We ran r²SCAN on BONH2 (P2_1/c) and found that its ΔHf is -1.2 eV atom⁻¹.
When calcium ferrite-type CaAl2O4 (Pnma) is calculated with r2SCAN, at 300 K with vibrations, the V(300 K) from r2SCAN with phonon contributions is 9.53 A^3/atom. In experiments on CaAl2O4 (P21/c), the volume is 12.76 Å³/atom (diffraction).
When ScIn2S4 (C2/m) is calculated with r2SCAN+rVV10, the calculated band gap Eg is 0.9 eV.
When the (311) facet of Sn3P4 (P-43m) is calculated with r²SCAN (remark: may be polar), the specific surface energy is 0.6 J m-2.
We ran r2SCAN+rVV10 on La6Mg2P3S4 (R-3m) and found that its bulk modulus K is 82 GPa.
When Ba3GaN3 (P2_1/c) is calculated with HSEsol, the ΔHf is -0.6 eV atom⁻¹.
We ran r²SCAN on the (20-21) facet of RbAg2Au3 (P6/mmm) and found that its specific surface energy is 0.6 J m-2.
When Cs4BeBiAs (P2_1/m) is calculated with r2SCAN+rVV10, the net magnetic moment μ is 0.0 μ_B/atom.
When Cu3Ga2VO6 (C2/m) is calculated with r2SCAN+U, the maximum phonon frequency ω_max at the Gamma point (no NAC) is 710 1/cm, the strength of the most intense infrared absorption line normalised to the summed strength of all lines is 30 %, the integrated molar absorption coefficient of the strongest IR line is 2064 km/mol per formula unit and the volume-normalised total infrared band strength is 50.72 km/mol per Å³.
When YRhTe (F-43m) (temperature: 600, carriers: holes, doping: 19) is calculated with phonons at Γ and the response to a field (r2SCAN+rVV10), the static relative permittivity supplied to AMSET is 18.7 and the effective phonon energy for polar optical scattering is 23 meV.
When Gd8Sc8W7TeO48 (P1) is calculated with r²SCAN, the ΔHf is -3.2 eV atom⁻¹.
When delafossite AuAlO2 (R-3m) is calculated with HSE06, the volume per atom is 11 A^3/atom.
We ran a photodiode's simulation (drift-diffusion, with HSE06's gap and carriers and r2SCAN's spectrum) on BaCdZnAs2 (Pnma) (wavelength: 940, thickness: 600, diameter: 5, bias: 1.2, gap: HSE06, bands: hse06) and found that its photodetector bandwidth is 14.58 GHz, its quantum efficiency η at λ = 940 nm is 94 %, its η × f_3dB is 13.67 GHz and its photodiode saturation current density is 5905.7 A/cm².
We ran r²SCAN on Li2MgGe3 (Cmcm) (wavelength: 633, thickness: 10) and found that its b* color value (+ yellow, − blue) is -5, its C* value in CIELAB colour space is 6, its flat-surface solar absorptance is 54 %, its visible light transmittance of a film 10 nm thick is 44 %, its width of the photon-energy interval showing hyperbolic behaviour is 0.10 eV and its polarization-dependent reflectance difference (633 nm) is 11 points.
We ran r2SCAN+U on Cu3CdSi4O12 (Im-3) (remark: the magnetic order is undecided) and found that its max. atomic moment is 0.71 μ_B, its volume magnetization μ0M is 0.21 T and its ferromagnetic stabilization energy relative to the lowest competing magnetic order is 0.0 meV per magnetic atom.
When V7Si2N10 (P6_3/mmc) is calculated with Meep, on r2SCAN, the extinction ratio of the wire grid at 248 nm is 39.7 dB and the wire-grid polarizer transmittance at 248 nm is 43 %.
When TaSbN2 (R-3m) is calculated with r2SCAN+rVV10, the intermediate principal plasma energy normalized to the largest is 1, the flat-surface solar absorptance is 44 %, the visible light transmittance of a film 10 nm thick is 45 %, the plasmonic FOM (−Re ε/Im ε) at 633 nm is 0.28, the optical reflectance for 633 nm light is 54 % and the polarization-dependent reflectance difference (633 nm) is 30 points.
We ran r²SCAN on LaNb2B6 (Cmmm) and found that its volume per atom is 12 A^3/atom.
We ran r²SCAN on CaCoIr3Sn2Sb10 (P1) and found that its bulk modulus K is 100 GPa.
We ran HSE06+D3 on (OF2)(CF4) (Cmc2_1) and found that its volume per atom is 16 A^3/atom.
We ran r²SCAN on ThCoSi (P6_3/mmc) and found that its volume per atom is 19 A^3/atom.
We ran r2SCAN+rVV10 on the (010) facet of LaZnSb2 (P2_1/c) and found that its specific surface energy is 0.7 J m-2.
We ran HSEsol on Ba3GeO (P6_3/m) and found that its electronic dielectric constant is 11.85, its frequency of the softest optical mode at the Brillouin-zone center is 56 1/cm, its highest Γ-point phonon frequency including LO–TO splitting is 376 1/cm and its average polar-mode frequency ⟨ω⟩ is 82 1/cm.
We ran r2SCAN+U on stolzite (PbWO4) and found that its net magnetic moment μ is 0.0 μ_B/atom.
We ran HSE06 on KMgSb (P4/nmm) and found that its calculated minimum direct band gap is 1.89 eV.
We ran r2SCAN+rVV10 on Cs2PtTe4Se12 (P-4b2) and found that its ΔHf is -0.3 eV atom⁻¹.
We ran r²SCAN on the (310) facet of CaZn10In (I4_1/amd) and found that its specific surface energy is 0.8 J m-2.
We ran HSE06 fit to orders on Mn6TeO12 (R-3) (transition: Néel) and found that its mean-field Néel temperature T_N from HSE06 energy mapping is 121 K, its Curie-Weiss temperature from HSE06 energy mapping is -83 K, its spin-wave bandwidth (HSE06, total-energy mapping) is 15 meV and its spin-wave speed c from a spin model fitted to HSE06 energies of magnetic orderings is 3.5 km s⁻¹.
We ran GW (G0W0 from r2SCAN) on CaV2O6 (I4/mmm) and found that its calculated band gap Eg is 2.2 eV.
We ran r²SCAN on the (221) surface of CoPt3 (Pm-3m) and found that its work function φ is 5.1 eV.
When PbSnS2 (P2_1/m) is calculated with HSE06, the calculated minimum direct band gap is 1.54 eV.
We ran r2SCAN+U on ordered Na3Sr0.5Ca0.5Fe2P3O12 (R-3) and found that its volume per atom is 12 A^3/atom.